Simulation summary

With HSE06, we obtain for Al$_6$Sb$_4$Te$_3$ (space group Cc) a computed lowest direct bandgap of 1.94 eV. Calculations on orthorhombic perovskite lead zirconate (space group Pbam) with HSE06 yield a computed lowest direct bandgap of 3.86 eV. Calculations on the dysprosium zinc titanium oxide Dy$_2$ZnTiO$_6$ (space group Pm) with HSE06 (remark: 4f levels left out) yield a computed lowest direct bandgap of 5.03 eV and a bandgap calculated with spin–orbit coupling (SOC) of 4.94 eV. With HSE06, we obtain for the magnesium beryllium selenide MgBe$_2$Se$_3$ (space group Cc) a computed lowest direct bandgap of 3.85 eV. Calculations on TmHO (space group P21/c) with HSE06 (remark: 4f levels left out) yield a computed lowest direct bandgap of 5.03 eV and a bandgap calculated with spin–orbit coupling (SOC) of 4.86 eV. With PBE0, we obtain for Zn2Ti3O8 (space group P-1) a computed lowest direct bandgap of 5.53 eV, a D$_{calc}$ of 4.83 g/cm^3 and an energy above the convex hull of competing phases of 53 meV atom⁻¹. Experimentally, ZnTi1.5O4 (alloy, spinel, Fd-3m) has a density of 4.52 g/cm³ (X-ray density). With r²SCANh, we obtain for Bi2ZrTiO7 (space group P1) a computed lowest direct bandgap of 4.02 eV and a D$_{calc}$ of 7.25 g/cm^3. Calculations on ordered RuSn$_{0.25}$Ge$_{0.75}$ (space group R3) with r2SCAN yield a computed lowest direct bandgap of 0.21 eV. Calculations on Y2O2Te (space group I4/mmm) with r²SCANh yield a computed lowest direct bandgap of 3.28 eV, a bandgap calculated with spin–orbit coupling (SOC) of 1.88 eV, a D$_{calc}$ of 5.86 g/cm^3 and an energy above the convex hull of competing phases of -111 meV atom⁻¹. Calculations on ordered Cd$_{0.25}$Zn$_{0.75}$Se (space group P$\bar{4}$3m) with HSE06 yield a computed lowest direct bandgap of 2.04 eV, a bandgap calculated with spin–orbit coupling (SOC) of 1.90 eV, a D$_{calc}$ of 5.28 g/cm^3 and an energy above the convex hull of competing phases of 13 meV atom⁻¹. In experiments on Cd0.25Zn0.75Se (alloy, F-43m), the band gap is 2.46 eV (film, 15 K, photoluminescence). With r2SCAN, we obtain for Cs$_2$AlTi$_2$BO$_8$ (space group I$\bar{4}$2d) a computed lowest direct bandgap of 4.55 eV. Calculations on the K-In-Ga-Sn compound K$_2$InGaSn$_4$ (space group Cc) with r2SCAN yield a computed lowest direct bandgap of 0.95 eV.